DFT results

Formula & Space group & Case & Theory & Volume [Å3/atom] & lab value \\
\hline
BaSr2ZnSi2O8 & P-3m1, No. 164 & - & MACE-MPA-0 (machine-learned potential) & 14 & - \\
TaFeRu2 & P4/mmm, No. 123 & - & PET-OMat-S (machine-learned potential) & 14 & - \\
MgLa2Y & P4mm, No. 99 & - & r²SCAN & 33 & - \\
ordered W0.5Mo0.5C & Pmm2, No. 25 & - & MACE-MPA-0 (machine-learned potential) & 10 & - \\
ordered GeS1.5Se0.5 & Pm, No. 6 & biaxial ε_∥ = +2%, (100) plane & rVV10 & 22 & - \\
GeSbS3 & R-3, No. 148 & - & rVV10 & 25 & - \\
GdLaN2 & R-3m, No. 166 & - & HSE06 & 17 & - \\
LaTe2 & C2/m, No. 12 & +0.75% [100] uniaxial strain & r²SCAN & 37 & unstrained LaTe2 (P4/nmm): volume 31.74 Å³/atom (diffraction) \\
Ca3MgO4 & Pmmm, No. 47 & - & PBEsol & 13 & - \\
InAu2Bi & P1, No. 1 & - & r²SCAN & 23 & - \\
Hf2CS & R3m, No. 160 & - & LDA & 14 & - \\
AlBN2 & P-4m2 & at 10 GPa & PET-OMat-S (machine-learned potential) & 8 & - \\
LaScOs & P4/nmm, No. 129 & - & r²SCAN & 23 & - \\
LaBiGa2O6 & R3, No. 146 & - & LDA & 11 & - \\
YLuV2Se8 & I-4 & -0.75% biaxial strain in the (001) plane & BLYP & 27 & - \\
AgNiSb2 & P-3m1, No. 164 & - & AM05 & 20 & - \\